Calculated properties

Within MACE-MPA-0 (machine-learned potential), As1 Br1 Zn2 (P3m1) is found to have a formation enthalpy of -0.42 eV per atom.
Within rev-vdW-DF2, trigonal Zn$_{2}$GeSe$_{3}$ (P3m1, no. 156) (in the unit cell of Zn$_{2}$GeS$_{3}$) is found to have a mean NN distance of 2.398 Å and a mean distance between the Se site and its first-shell neighbors of 2.423 Å.
WTi3Si2Ge2 (Pm) (-3.6% biaxial strain in the (001) plane, other dimensions held) was studied in DFT-r2SCAN, where its strain energy per atom equals 43.12 meV per atom and its mean in-plane stress σ$_{∥}$ (positive = tensile) equals -13.30 GPa.
Within PBE+D4, wurtzite boron nitride (+1.2% (0001) biaxial strain) is found to have a mean atomic volume of 6.0 Å³/atom. Experiment gives unstrained BN (F-43m) a volume of 5.91 Å³/atom (diffraction).